With DD-r2SCANH, we obtain for a K substitutional on Ag (K(Ag)) in AgBS2 (R3c, No. 161) (on 1 of 6 sublattice sites) a computed maximum gap around the Fermi energy of 3.233 eV and a computed energy gap between occupied and unoccupied states of 3.233 eV.

With PBEsol+D3, we obtain for a neutral Cd vacancy (V(Cd)) (next to 4 Se) in Cd4Se3Te (Amm2, No. 38) (supercell of 32 atoms) (remark: doubtful: the moment doesn't fit the electron count, so bands are partly filled on this k-mesh) a computed maximum gap around the Fermi energy of 0.687 eV and a computed energy gap between occupied and unoccupied states of 0.000 eV.

With PBEsol, we obtain for zircon-type VScO4 a computed maximum gap around the Fermi energy of 2.579 eV and a computed energy gap between occupied and unoccupied states of 2.579 eV. Measurements on it find an optical gap of 3.49 eV (77 K, lowest band of the luminescence excitation spectrum).

With HISS, we obtain for cubic Gd2O3 a computed maximum gap around the Fermi energy of 5.794 eV, a computed energy gap between occupied and unoccupied states of 5.794 eV and a maximum site-projected spin moment of 6.929 μ_B. In experiments on it, the band gap is 5.3 eV (bixbyite).

Calculations on Ag2CdSiS4 (Pmn21) with PBE0 yield a computed maximum gap around the Fermi energy of 2.892 eV and a computed energy gap between occupied and unoccupied states of 2.892 eV. Experimentally, Ag2CdSiS4 (Pmn21) has a band gap of 2.56 eV (powder, diffuse reflectance).

With EV93, we obtain for a Cl substitutional on S (Cl(S)) (next to 4 Pb and 2 Sn) in SnPb7S6Se2 (P2/m, No. 10) (on 1 of 12 sublattice sites) a computed maximum gap around the Fermi energy of 0.716 eV and a computed energy gap between occupied and unoccupied states of 0.000 eV.

With r2SCAN, we obtain for CdBa2PoO6 (Fm-3m, No. 225) a computed maximum gap around the Fermi energy of 1.804 eV and a computed energy gap between occupied and unoccupied states of 0.221 eV.

Calculations on Bi3O4Br (P4/mmm, No. 123) with LDA (VWN) yield a computed maximum gap around the Fermi energy of 0.876 eV and a computed energy gap between occupied and unoccupied states of 0.876 eV.